{"formula": "lithium-intercalated graphite (LiC6)", "case": "(10-10) face, 3.7 Å film", "xc": "PBEsol", "workfunction [eV]": 6.21}
{"formula": "tetragonal FeSe", "sg": "P4/nmm, No. 129", "case": "2D sheet, 3 layers", "xc": "PBE", "remark": "doubtful", "workfunction [eV]": 4.33, "experiment": "FeSe (P4/nmm): work function 5.05 eV (on the (001) face, by laser photoemission, on a cleaved crystal)"}
{"formula": "IrRh5", "case": "(100)-cut slab, about 13 Å thick ({111} on the underlying cubic axes), with Pt for the outermost Rh", "xc": "r2SCAN", "workfunction [eV]": 5.53}
{"formula": "monoclinic ordered TiSi0.5Ge0.5", "sg": "C2/m, No. 12", "case": "(100) face, 6.5 Å film", "xc": "LDA", "workfunction [eV]": 3.84}
{"formula": "cubic Zr3Al", "sg": "Pm-3m, No. 221", "case": "(111) face, 7.6 Å film", "xc": "r2SCAN", "workfunction [eV]": 4.01}
{"formula": "FeB-type TiSi", "case": "(100) face, 9.8 Å film", "xc": "PBE", "workfunction [eV]": 2.98}
{"formula": "PtNiZn2", "case": "(110) film, about 9 Å thick ({101} on the underlying tetragonal axes), with Pd for the outermost Ni", "xc": "PBEsol", "workfunction [eV]": 4.93}
{"formula": "orthorhombic ZrTi2N3", "sg": "Immm, No. 71", "case": "(001) face, 4.6 Å film", "xc": "PBE", "workfunction [eV]": 3.49}